According to Eliashberg theory (on r2SCAN's linear response, with PBEsol's spin-orbit correction), trigonal HfZr₂N₃ (hafnium zirconium nitride) (P-3m1) (spin-orbit: if heavy) has a clean-limit coherence length (r2SCAN, with any SOC correction) of 51 nm, a r2SCAN pairing gap variation over the Fermi surface, with spin-orbit correction if any of 44 % and a λ × mean-squared phonon energy from r2SCAN (SOC correction included, if any) of 1199 meV².
According to r²SCAN, tetragonal ScGa₂Ge (scandium gallium germanide) (P4/mmm) has a mass per unit volume of 6.15 g/cm^3, a formation energy ΔE_cp relative to the most competing phases of 61 meV/atom, an E_coh of 3.83 eV atom⁻¹ and a density of states at the Fermi level of 0.36 per eV per atom.
At the r²SCAN level, cubic NaCaNi₂H₆ (sodium calcium nickel hydride) (Fm-3m) shows an average volume per atom of 8.2 A^3/atom.
At the r²SCAN level, rhombohedral Tl₂InSbSe₄(0001) (R-3m) shows a surface energy σ of 0.20 J m-2.
According to r²SCAN, orthorhombic BaN₂ (barium nitride) (Pbcn) has an average volume per atom of 20.0 A^3/atom. When BaN2 (C2/c) is measured, the volume is 18.37 Å³/atom (295 K, diffraction).
According to r²SCAN, tetragonal Ag₂CuAsS₄ (I-4) has a lattice thermal conductivity along the most conductive direction at 300 K (BTE, r2SCAN) of 0.50 W/(m K).
At the HSE06 level, hexagonal ZnIn₂S₄ (P-3m1) shows a theoretical energy gap of 1.01 eV. As measured, ZnIn2S4 (phase not stated) has a band gap of 2.2 eV.
At the the Boltzmann equation for a metal (r2SCAN, scaled by Ziman's formula, with PBEsol's spin-orbit correction) level, antiperovskite Lu3InN (Pm-3m) (spin-orbit: if heavy) shows a r2SCAN Ziman electron-phonon resistivity at 77 K, SOC-corrected where applicable of 3.83 μΩ cm.
At the r²SCAN level, C40 TiSi2 (P6222) shows a mass per unit volume of 4.12 g/cm^3, a formation energy ΔE_cp relative to the most competing phases of 38 meV/atom, an E_coh of 5.18 eV atom⁻¹ and a density of states at the Fermi level of 0.39 per eV per atom. As measured, TiSi2 (Fddd) has a density of 4.08 g/cm³ (X-ray density, X-ray diffraction).
According to GW (G₀W₀@r2SCAN), monoclinic MgSiBP₃ (Cc) has a theoretical energy gap of 2.33 eV.
According to r2SCAN+U, triclinic Ho₁₃Cr₅Sb₆O₄₂ (P1) has a modulus of elasticity in shear of 107 GPa and a Young's modulus of 269 GPa.
At the r2SCAN+rVV10 level, CuPdSe2Cl (Pnma) shows an average volume per atom of 19.8 A^3/atom.
According to Ziman's formula (on r2SCAN's electron-phonon coupling, with PBEsol's spin-orbit correction), monoclinic Sc₅SiTe₅ (C2/m) has a temperature coefficient of the phonon-limited resistivity at 300 K (r2SCAN, with any spin-orbit correction) of 0.369 % per K.
According to r²SCAN, monoclinic CaAl₂O₄ (calcium aluminum oxide) (P2₁/m) has an average volume per atom of 10.3 A^3/atom. Measurements on CaAl2O4 (P21/c) find a volume of 12.73 Å³/atom (diffraction).
At the r²SCAN level, cubic intermetallic ScMn₄Co₈Ga₃(110) (Pm-3m) shows a surface energy σ of 1.95 J m-2.
At the r2SCAN+U level, orthorhombic Mn₂PdO₆ (manganese palladium oxide) (Pnma) shows an E_form of -1.39 eV atom⁻¹.